Formula, Space group, Theory, Remark, Result, experiment
triclinic ordered Sb2Se0.75S2.25(01-2) surface, "P-1, triclinic", r2SCAN+rVV10, -, surface energy per unit area 0.30 J/m^2, -
orthorhombic Ta7BiP, "Pmmm, orthorhombic", r2SCAN+rVV10, -, calculated band gap 0.00 eV, -
tetragonal Sr2Y2CP2, "P4/nmm, tetragonal", r2SCAN+rVV10, the magnetic order is undecided, magnetic moment 0.05 μB per atom, -
rocksalt ScAs, -, r²SCAN, -, −ΔE_rxn for H2 uptake 0.00 eV per molecule; H2 uptake by weight in the first reaction step 0.00 %, -
Bi2S5, P21, r2SCAN+rVV10, -, ΔHf -0.16 eV per atom, -
NiAs-type CoSe, -, r2SCAN+rVV10, -, volume per atom 15.4 A^3/atom, volume = 15.12 Å³/atom (diffraction)
tetragonal ordered MnGa0.5Al0.5, "I4/mmm, tetragonal", r²SCAN, -, magnetic moment 0.00 μB per atom, -
orthorhombic BiGaZrO5, "Pbam, orthorhombic", r2SCAN+rVV10, -, ΔHf -2.40 eV per atom, -
rhombohedral ReMnGe2, "R3, rhombohedral", r²SCAN, -, ΔHf -0.02 eV per atom, -
orthorhombic BaSO4, "Pnma, orthorhombic", r²SCAN, -, magnetic moment 0.00 μB per atom, -
LaN, P63/mmc, r²SCAN, -, calculated lowest direct bandgap 0.64 eV, -
triclinic CrFeNi2, "P-1, triclinic", r²SCAN, -, ΔHf -0.03 eV per atom, -
rhombohedral B3O3N, "R32, rhombohedral", r²SCAN, -, ΔHf -2.12 eV per atom, -
hexagonal ZrTa2N2(10-10) surface, "P63/mmc, hexagonal", GGA-PBEsol, -, work function φ 3.70 eV, -
monoclinic Cu2O(SO4), "C2/m, monoclinic", r2SCAN+U, -, shear modulus of elasticity 23 GPa; E-modulus 62 GPa, -
monoclinic FeB3, "P21/m, monoclinic", r²SCAN, -, volumetric mass density 5.08 g/cm3; formation energy ΔEcp relative to the most competing phases 36 meV per atom; crystal binding energy relative to isolated atoms 5.91 eV per atom; total DOS at the Fermi energy 0.04 per eV per atom, -
orthorhombic Ge2Te, "Pmma, orthorhombic", r2SCAN+rVV10, -, ΔHf 0.00 eV per atom, -
orthorhombic CuRuO5, "Cmcm, orthorhombic", r2SCAN+rVV10, -, volumetric mass density 5.20 g/cm3; formation energy ΔEcp relative to the most competing phases 303 meV per atom; crystal binding energy relative to isolated atoms 4.08 eV per atom, -
CBi2, P2/m, r2SCAN+rVV10, -, calculated band gap 0.00 eV, -
orthorhombic BiGa3O6, "Pbcm, orthorhombic", r²SCAN, -, volume per atom 10.9 A^3/atom, -
WReC2, Imm2, r²SCAN, -, magnetic moment 0.00 μB per atom, -
rhombohedral V3Tc3MnRu(11-20) surface, "R-3m, rhombohedral", r2SCAN+rVV10, -, surface energy per unit area 3.30 J/m^2, -
orthorhombic BaPd3Si5, "Amm2, orthorhombic", r²SCAN, -, volumetric mass density 5.85 g/cm3; formation energy ΔEcp relative to the most competing phases 206 meV per atom; crystal binding energy relative to isolated atoms 4.52 eV per atom; total DOS at the Fermi energy 0.46 per eV per atom, -
trigonal CaMn2Co5, "P-3m1, trigonal", r²SCAN, -, ΔHf -0.04 eV per atom, -